Calculated properties

Calculations on TaSi4C5 (R3m) with PET-OMat-S (machine-learned potential) yield an atomic volume of 11.2 Å3/atom. With GGA-PBE, we obtain for ordered NiSi0.75Ge0.25 (Pm) (-1.5% biaxial strain in the (010) plane) an atomic volume of 12.5 Å3/atom. Calculations on RuNi3Ge2Si2 (Pm) (-3% biaxial strain in the (001) plane) with revTPSS yield an atomic volume of 12.4 Å3/atom. With GGA-PBE, we obtain for ScCu2InO4 (P-3m1) (-2% biaxial strain in the (0001) plane) an atomic volume of 13.3 Å3/atom. With GGA-PBEsol, we obtain for Ti2CuAl (P4/mmm) (+0.5% biaxial strain in the (001) plane) an atomic volume of 14.8 Å3/atom. With MACE-MPA-0 (machine-learned potential), we obtain for CrFeCo2N4 (Cm) (-1.5% biaxial strain in the (001) plane) an atomic volume of 9.4 Å3/atom. With r²SCAN, we obtain for Li2CdSiTe4 (I-4) an atomic volume of 31.1 Å3/atom. With PBEsol+D3(BJ), we obtain for Bi2S3 (R-3m) (-2% uniaxial strain along [11-20]) an atomic volume of 24.1 Å3/atom. In experiments on unstrained Bi2S3 (Pnma), the volume is 25.11 Å³/atom (diffraction). Calculations on NbP (I4_1md) (-3% biaxial strain in the (001) plane) with MACE-MPA-0 (machine-learned potential) yield an atomic volume of 15.1 Å3/atom. With GGA-PBEsol, we obtain for ZrVTa2Ti2C6 (P3m1) an atomic volume of 10.5 Å3/atom. With AM05, we obtain for rock-salt GeSe (+3% biaxial strain in the (001) plane) an atomic volume of 22.8 Å3/atom. In the lab, unstrained GeSe (Pnma) shows a volume of 22.91 Å³/atom (diffraction). With LDA, we obtain for Ga3AlN4 (P-43m) (+2% biaxial strain in the (110) plane) an atomic volume of 11.2 Å3/atom. Calculations on TiGeO4 (P21/c) (-3% uniaxial strain along [100]) with rev-vdW-DF2 yield an atomic volume of 10.1 Å3/atom. With CHGNet 0.3.0+D3(BJ) (machine-learned potential), we obtain for CO2 (P6222) (at 6 GPa) an atomic volume of 7.9 Å3/atom. In the lab, CO2 (Pa-3) at ambient pressure shows a volume of 14.82 Å³/atom (150 K, diffraction). With GGA-PBE, we obtain for rock-salt NaBr (Fm-3m) an atomic volume of 27.6 Å3/atom. In experiments on it, the volume is 26.64 Å³/atom (diffraction). Calculations on Na4Mg2SeS3 (Fmm2) (+4.5% uniaxial strain along [010]) with GGA-PBEsol yield an atomic volume of 25.7 Å3/atom. Calculations on body-centered cubic Ti with PET-OMat-S (machine-learned potential) yield an atomic volume of 17.2 Å3/atom. In experiments on Ti (Im-3m), the volume is 17.68 Å³/atom (298 K, diffraction). With PET-OMat-S (machine-learned potential), we obtain for K2Li2TeSe3 (P3m1) (at 0.5 GPa) an atomic volume of 29.0 Å3/atom. With r²SCAN, we obtain for cristobalite-type BPO4 an atomic volume of 10.5 Å3/atom. When BPO4 (I-4) is measured, the volume is 10.38 Å³/atom (diffraction). With PBE+U, we obtain for Li3Gd2Os (P6_3/mmc) an atomic volume of 19.9 Å3/atom. With GGA-PBE, we obtain for Ba2BiTaO6 (R-3) (-1% biaxial strain in the (0001) plane) an atomic volume of 16.1 Å3/atom. Calculations on Li2TaNbO6 (R3) with PET-MAD-S 1.6 (machine-learned potential) yield an atomic volume of 11.1 Å3/atom. Calculations on MgCdZn2O4 (P3m1) (-0.75% biaxial strain in the (0001) plane) with GGA-PBEsol yield an atomic volume of 12.8 Å3/atom. With PBE+D3(BJ), we obtain for rock-salt SnAs (Fm-3m) an atomic volume of 23.4 Å3/atom. Calculations on ordered SnS1.25Se0.75 (Cm) (Cm order with 33% unlike pairs) with LDA yield an atomic volume of 23.1 Å3/atom. Calculations on Sn3Ta3C4Ge2 (P3m1) with LDA yield an atomic volume of 17.5 Å3/atom. With GFN1-xTB (tight binding), we obtain for Pb4SSeTe2 (Fmmm) an atomic volume of 27.2 Å3/atom. Calculations on GaP (R-3m) with GGA-PBE yield an atomic volume of 21.4 Å3/atom. Experimentally, GaP (F-43m) has a volume of 20.24 Å³/atom (diffraction). Calculations on Ti4Co5Ni (P4/mmm) with MACE-MPA-0 (machine-learned potential) yield an atomic volume of 12.7 Å3/atom. With rev-vdW-DF2, we obtain for FeBN2 (P-3m1) an atomic volume of 9.7 Å3/atom. Calculations on Y2Sc4InN7 (R3m) (+3% biaxial strain in the (11-20) plane) with GGA-PBE yield an atomic volume of 13.2 Å3/atom. With GGA-PBE, we obtain for double perovskite Ba2MgWO6 an atomic volume of 13.7 Å3/atom. Experimentally, Ba2MgWO6 (Fm-3m) has a volume of 13.35 Å³/atom (diffraction).